Simulation summary

## ScMnGe (I4/mmm, no. 139)
PET-OMat-S (machine-learned potential) results
lowest optical phonon at the zone centre (negative if imaginary): 126.8 cm⁻¹

## BaV2MoO8 (C2/m, no. 12)
r2SCAN meta-GGA results
remark: doubtful
largest spin moment on one atom: 1.382 μB

## Ba2LaTaO6 (R-3), Ca substituting for Ta, 1 in 4
MS1 results
remark: doubtful: it includes the strain energy of another functional's geometry
substitution energy: 7.86 eV

## LaLuO3 (P63/mmc), neutral Lu vacancy, 30-atom cell
DFT (PBEsol) results
net spin moment of the cell: 3 μB
largest spin moment on one atom: 0.291 μB

## TiMo5Al2 (R-3m, no. 166), neutral V_Al, 32-atom cell, μ_i = μ_i(pure element)
SOGGA11 results
remark: doubtful: it includes the strain energy of another functional's geometry
defect formation energy: -0.33 eV

## Ga2SiS (I-42d, no. 122)
r2SCAN meta-GGA results
bulk modulus: 68 GPa

## La2Cu9Mn3P7 (P-6), Te substituting for P (next to 3 Cu and 6 Mn), 1 in 14
DFT (PBEsol) results
remark: not the ground state
substitution energy: 1.51 eV

## Mn2Fe(001) slab (C2/m, no. 12), slab thickness = 11.2 Å
SOGGA results
density of states within about 0.2 eV of the Fermi level: 1.346 states/eV per atom

## Mg2Sc2MnS6 (C2/m)
DFT (PBEsol) results
remark: without LO-TO splitting
top optical phonon: 329 cm-1

## La6SbBi5 (C2/m, no. 12)
DFT (PBEsol) results
volume: 34.9 Å³/atom

## CaCuAs (P31m), neutral Ca vacancy, 27-atom cell
DFT-LDA results
calculated gap between filled and empty levels: 0.000 eV

## SrAuP(010) slab (Cmc21, no. 36), slab thickness = 11.5 Å
r2SCAN meta-GGA results
ionization energy: 3.92 eV

## 4Hb-TaS2 (P63/mmc, no. 194), Br_S (site 1 of 2), 1/24 substitution
HSE06+D3(BJ) results
density of states within about 0.4 eV of the Fermi level: 0.428 states/eV per atom

## TaPt(010) slab (Cmcm, no. 63), slab thickness = 10.4 Å
DFT (PBEsol) results
surface energy: 2.41 J/m2

## B2 CoAl (Pm-3m, no. 221)
PBEsol+DMFT results
largest lasting moment of a d shell in the paramagnet: 0.151 μB
largest instantaneous moment of a d shell: 1.314 μB
mass enhancement of the quasiparticles: 1.391

## MnPt2Cu6(100) slab (C2/m, no. 12), slab thickness = 10.5 Å
DFT (PBEsol) results
remark: not the ground state
work function: 4.41 eV

## Ga4Al4Te3SeS4 (P3m1, no. 156)
PET-OMat-S+D3(BJ) (machine-learned potential) results
bulk modulus: 28 GPa

## Zn2PN3 (Cmc21), Se substituting for P, 1 in 6
HSE06 hybrid DFT results
calculated widest gap near the Fermi level: 1.658 eV
calculated gap between filled and empty levels: 1.658 eV
net spin moment of the cell: 1 μB
largest spin moment on one atom: 0.400 μB
experimental value: undoped Zn2PN3 (Cmc21): band gap = 3.8 eV (powder, 295 K, diffuse reflectance)

## Pt5Cu4 (I4/mmm), (100) surface, 16.1 Å film
MACE-MPA-0 (machine-learned potential) results
surface energy: 1.64 J/m2

## LaCuGa (P31m, no. 157), neutral V_Ga, supercell of 27 atoms
r2SCAN+SOC results
density of states within about 0.4 eV of the Fermi level: 0.621 states/eV per atom

## RaGa2Br6 (R3, no. 146), two-dimensional crystal, N = 2 layers
rVV10 results
remark: doubtful
electron affinity: 4.03 eV

## Y4CTe2 (C2/m, no. 12)
MS-PBEl results
remark: doubtful: the average over energy may be far from the value at the Fermi level itself, and can even change the other way
density of states within about 0.2 eV of the Fermi level: 0.576 states/eV per atom

## Pu2O2S (P-3m1, no. 164), neutral V_S, supercell of 30 atoms
TM results
remark: doubtful: the moment doesn't fit the electron count, so bands are partly filled on this k-mesh
net spin moment of the cell: 61.88 μB
largest spin moment on one atom: 5.025 μB

## SiBiTe3, two-dimensional crystal
DFT-LDA results
calculated widest gap near the Fermi level: 1.280 eV
calculated gap between filled and empty levels: 1.280 eV

## Zn3CdHg4Te8 (Cm, no. 8)
DFT (PBEsol) results
density: 6.894 g/cm³
mean distance to the nearest neighbour: 2.726 Å
lattice constant a: 30.55 Å
lattice constant b: 4.478 Å
lattice constant c: 7.760 Å
β of the conventional cell: 104.7 °

## InPO4(100) slab (I-4, no. 82), slab thickness = 5.2 Å
DFT-LDA results
calculated smallest direct gap: 3.054 eV

## NaAg2PS4 (I-42m, no. 121), Si_P, 1/4 substitution
r2SCAN meta-GGA results
substitution energy: -0.67 eV

## Cu2Al3 (P-3m1, no. 164)
MGGAC results
density of states within about 0.4 eV of the Fermi level: 0.222 states/eV per atom

## CaLaPdAu (F-43m), (110) surface, 12.7 Å film
WC results
remark: doubtful: it includes the strain energy of another functional's geometry
surface energy: 0.85 J/m2

## La2STe2(110) slab (Cmc21, no. 36), slab thickness = 8.7 Å
DFT (PBEsol) results
electron affinity: 3.77 eV

## Tl2Se3(010) slab (C2/c, no. 15), slab thickness = 12.6 Å
r2SCAN meta-GGA results
calculated band gap: 0.92 eV

## Fe3Al2Ge (P63/mmc, no. 194)
DFT (PBEsol) results
density of states within about 0.4 eV of the Fermi level: 0.609 states/eV per atom
spin polarisation near the Fermi level: -40.93 %
largest spin moment on one atom: 1.534 μB